At the DFT-LDA level, Co2MgSi (Fm-3m) shows an E_f of -0.41 eV/atom.

At the DFT-LDA level, USb (Fm-3m) shows a compression modulus of 84 GPa. As measured, USb (Fm-3m) has a bulk modulus of 62 GPa (6-coordinated).

According to r²SCAN, HgReF6 (R-3) (remark: doubtful: it includes the strain energy of another functional's geometry) has an E_f of -1.92 eV/atom.

According to HSEsol, CdMg7S6Se2 (P3m1) (+2% isotropic strain within the (0001) plane) has a calculated direct band gap of 3.260 eV.

At the TASK level, AgHg2GaTe4 (I-4) shows a harmonic average of the effective mass of holes over crystal directions of 0.091 m₀.

At the rVV10 level, C8H21NO4Te (P-1) (remark: doubtful) shows a CBM effective mass of 2.35 m₀.

At the MACE-MPA-0 (machine-learned potential) level, RbFeGaF6 (P312) ([0001], [1-100] shear strain component = +2.4%) shows an E(ε) − E(0) of 0.359 meV atom⁻¹ and a τ of 0.272 GPa.

At the N12 level, Li2GaMnSe4 (P2/m) (spins alternating (100) planes) shows a near-Fermi-level density of states (DOS, window half-width ≈ 0.4 eV) of 0.479 states/eV per atom and a largest on-site spin moment of 3.176 μ_B.

According to r²SCAN, SiSn (P3m1) has an E_f of 0.16 eV/atom.

According to HSEsol, AuAg (P21/m) has a calculated energy gap of 0.00 eV.

At the HSE06+D3 level, PtS2 (R-3m) (at 4 GPa) shows a ΔV/V of -8.613 %.

At the rev-vdW-DF2 level, SnVMoS6 (P3m1) (at 1 GPa) shows a cell volume per atom of 18.7 Å3/atom.

According to optB88-vdW, Ti3Mo4 (I4/mmm) (at 2.5 GPa) has a near-Fermi-level density of states (DOS, window half-width ≈ 0.2 eV) of 1.085 states/eV per atom.

According to DFT-LDA, TiPt2Al5 (P2/m) has a cell volume per atom of 14.7 Å3/atom.

According to DFT-LDA, Nb4Al (Fmmm) (+0.75% uniaxial strain along [001]) has a near-Fermi-level density of states (DOS, window half-width ≈ 0.2 eV) of 0.987 states/eV per atom.

According to r2SCAN+D3(BJ), C18H14O2Se2 (P-1) (remark: doubtful) has a CBM effective mass of 1.18 m₀.

At the LDA+U level, Rb2UF6 (P-62m) (remark: doubtful; without LO-TO splitting) shows a top zone-centre optical mode of 462 cm⁻¹.

According to DFT-LDA, Li3AuZn (C2/c) (on the lattice of Pd3AuZn) has a calculated energy gap of 0.00 eV.

According to MACE-MPA-0 (machine-learned potential), CuFe2Si (Fm-3m) has a cell volume per atom of 11.1 Å3/atom.

At the LAK level, In2Al5P6As (R3m) shows an E_f of -0.63 eV/atom.

At the GGA-PBEsol level, Co2InAg3Al4 (Amm2) shows a near-Fermi-level density of states (DOS, window half-width ≈ 0.2 eV) of 0.372 states/eV per atom, a DOS spin polarization near EF of -9.24 % and a largest on-site spin moment of 0.433 μ_B.

At the GGA-PBEsol level, MnCu14Al (P4/mmm) shows a cell volume per atom of 11.6 Å3/atom.

At the r2SCAN+D3(BJ) level, Ba2BiSb3S8 (Cm) shows a harmonic average of the effective mass of holes over crystal directions of 1.000 m₀.

According to HSE, tetragonal Sr3Ru2O7 (-2% isotropic strain within the (110) plane) has a net spin moment of 0.33 Bohr magnetons per atom.

At the HSE level, Cd2Be4Se3S3 (P1) shows a calculated direct band gap of 3.606 eV.

According to GGA-PBEsol, CuOF (C2/m) (fixed AgOF cell) has a largest on-site spin moment of 0.412 μ_B.

According to HSE, Ta4VMn5 (P4/mmm) (remark: doubtful: it includes the strain energy of another functional's geometry) has an E_f of 0.40 eV/atom.

At the HSE level, TaP (P63mc) shows a calculated energy gap of 0.00 eV. Experimentally, TaP (I41md) has a band gap of 0 eV (metallic, no gap).

At the MACE-MPA-0 (machine-learned potential) level, TaNb6 (I4/mmm) shows a cell volume per atom of 18.3 Å3/atom.

According to DFT-LDA, LiMnAsO (Pmma) has a near-Fermi-level density of states (DOS, window half-width ≈ 0.4 eV) of 0.200 states/eV per atom and a largest on-site spin moment of 2.736 μ_B.

According to TASK, LiSr2AuO4 (P4/mmm) (-1% isotropic strain within the (001) plane) has a CBM effective mass of 1.50 m₀.

According to r²SCAN, BaHOBr (P63mc) has a cell volume per atom of 23.7 Å3/atom.